DFT results

As measured, unstrained GaN (wurtzite, P63mc) has a band gap of 3.39 eV (298 K). GW (G0W0@PBEsol) predicts that wurtzite GaN in P63mc (-2.4% uniaxial strain along [1-100]) has a calculated band-gap energy of 3.10 eV.
When BaTiO3 (P4mm) is measured, the band gap is 3.2 eV. DFT-r2SCAN gives rhombohedral BaTiO3 in R3m a calculated band-gap energy of 2.97 eV.
When LiInO2 (I41/amd) is measured, the optical gap is 4.0 eV (from a Tauc plot, at an unstated temperature, by diffuse reflectance, on a powder). PBEsol+D3(BJ) predicts that LiInO2 in I41/amd (+1.5% biaxial strain in the (001) plane) has a calculated band-gap energy of 1.97 eV.
HSEsol gives ScInN2 in R-3m (at 4 GPa) a calculated band-gap energy of 3.07 eV.
DFT (LDA) predicts that Si3P4 in I-43d has a calculated band-gap energy of 0.00 eV.
HSE06@PBE predicts that Hf3ZrO8 in Amm2 (-0.8% biaxial strain in the (001) plane) has a calculated band-gap energy of 6.42 eV.
DFT-r2SCAN gives cubic SrF2 a calculated band-gap energy of 7.59 eV.
DFT (LDA) predicts that Zn4GeSiO8 in P3m1 has a calculated band-gap energy of 1.90 eV.
In experiments on unstrained AlN (P63mc), the band gap is 6.0 eV (direct). HSE06@PBE gives wurtzite AlN in P63mc (+1.2% uniaxial strain along [0001]) a calculated band-gap energy of 5.54 eV.
PBE+D3(BJ) predicts that LuTlPI in R3m has a calculated band-gap energy of 1.61 eV.
DFT-PBEsol predicts that MnFe6Co in P4/mmm has a calculated band-gap energy of 0.00 eV.
DFT-PBEsol gives Ga4PBi2Sb in I-42m (at a pressure of 2 GPa) a calculated band-gap energy of 0.00 eV.
GW (G0W0@PBE) predicts that InGaPAs in Pmm2 (-1.2% strain applied along the [010] axis) has a calculated band-gap energy of 0.70 eV.
GFN1-xTB (tight binding) gives hexagonal-diamond Ge (under uniaxial strain of +1% in the [11-20] direction, other dimensions fixed) a calculated band-gap energy of 0.00 eV.
DFT-PBEsol gives GeSi3O8 in C2 (+1.2% biaxial strain parallel to (001)) a calculated band-gap energy of 4.74 eV.
PBE0@PBE predicts that W4S7Se in P3m1 has a calculated band-gap energy of 1.86 eV.
DFT (LDA) predicts that Sb2O2BrI in P4mm has a calculated band-gap energy of 1.13 eV.
DFT-PBE gives Ga5Al3N8 in Cm (Cm-type order, 58% pairs of dissimilar atoms) a calculated band-gap energy of 2.55 eV.
DFT-PBE predicts that Hf2Zr3S7Se3 in P3m1 (+3% biaxial strain in the (0001) plane, other dimensions held) has a calculated band-gap energy of 0.76 eV.
r2SCAN0 gives PbGeSiO6 in P2 a calculated band-gap energy of 4.06 eV.
HSE06@PBE gives MgCd3S2Se2 in Cm (-1% biaxial strain parallel to (001)) a calculated band-gap energy of 1.92 eV.
DFT (LDA) predicts that La2NP in R-3m (-4.5% biaxial strain parallel to (0001)) has a calculated band-gap energy of 0.00 eV.
Experiment gives BaPb3 (R-3m) a band gap of 0 eV (a metal, no gap). DFT-PBE gives BaPb3 in R-3m a calculated band-gap energy of 0.00 eV.
In experiments on PdS2 (Pbca), the band gap is 0.7 eV. LDA (VWN) gives PdS2 in Pbca a calculated band-gap energy of 0.00 eV.